Crystal & Symmetry & Case & Method & Remark & Result & observed \\
\hline
Ga$_2$Al$_2$NP$_3$ & No. 160 & neutral P$_\text{N}$, 32-atom cell & r2SCAN & - & calculated highest occupied to lowest unoccupied eigenvalue gap 0.100 eV & - \\
LiNbO$_2$ & No. 160 & - & r2SCAN & - & mean atomic volume 10 A^3/atom & LiNbO2 (P63/mmc): volume 9.66 Å³/atom (diffraction) \\
ScNi$_2$Ge$_3$ & No. 139 & (001)-oriented surface, 11.9 Å film & PET-OMat-S (machine-learned potential) & - & surface energy σ 1.1 J/m² & - \\
NaO & No. 71 & (010)-oriented surface, 14.5 Å film & HSE06 & - & surface energy σ 0.5 J/m² & - \\
ZrCoSi & No. 11 & Al$_\text{Si}$ (next to 3 Co and 6 Zr), 1 in 12 & PBEsol & doubtful: the average over energy may be far from the value at the Fermi level itself, and can even change the other way & density of states N(E) averaged over approximately E$_F$ ± 0.4 eV 0.734 states/eV per atom & - \\
Sc$_2$Ir$_6$B & No. 225 & (111)-oriented surface, 4.6 Å film & HSE12s & - & workfunction 4.9 eV & - \\
chalcopyrite CdSnP$_2$ & - & Sc$_\text{Cd}$, 1 in 8 & LDA & doubtful: it includes the strain energy of another functional's geometry & energy of substitution -0.9 eV & - \\
TaTi2SiC4 & P3m1 & - & r2SCAN & - & density of states N(E) averaged over approximately E$_F$ ± 0.4 eV 0.229 states/eV per atom & - \\
CaSnO$_3$ & No. 62 & S$_\text{O}$ (next to 2 Ca and 2 Sn), 1 in 24 & MACE-MPA-0 (machine-learned potential) & - & energy of substitution 3.7 eV & - \\
Sc$_6$Ag$_5$AuAl$_6$ & No. 143 & - & HISS & - & density of states N(E) averaged over approximately E$_F$ ± 0.4 eV 0.238 states/eV per atom; enthalpy of mixing ΔH$_{mix}$ from the P-62c end members ScAuAl and ScAgAl -5.717 meV atom⁻¹ & - \\
Ti$_4$InGeN$_2$ & No. 187 & (11-20)-oriented surface, 6.0 Å film & vdW-DF3-opt1 & - & density of states N(E) averaged over approximately E$_F$ ± 0.2 eV 0.611 states/eV per atom & - \\
Al$_2$VO$_5$ & No. 63 & (010)-oriented surface, 9.3 Å film & r2SCAN & - & workfunction 5.1 eV & - \\
K2SrCd2O4 & C2/m & (010) surface, 7.4 Å film & HSE06 & - & calculated band gap E$_g$ 2.8 eV & - \\
BaCu$_8$P$_4$ & No. 2 & (100)-oriented surface, 15.1 Å film & LDA & - & density of states N(E) averaged over approximately E$_F$ ± 0.2 eV 0.334 states/eV per atom & - \\
monoclinic InNbO$_4$ & - & Zr$_\text{In}$, 1 in 4 & r2SCAN & doubtful: the moment doesn't fit the electron count, so bands are partly filled on this k-mesh & net magnetic moment of the simulation cell (spin only) 0.506 μ_B; maximum local spin moment 0.082 μ_B & - \\
ordered InP$_{0.5}$Sb$_{0.5}$ & No. 5 & - & PET-OMat-S+D3(BJ) (machine-learned potential) & - & E$_{form}$ -0.1 eV atom⁻¹ & - \\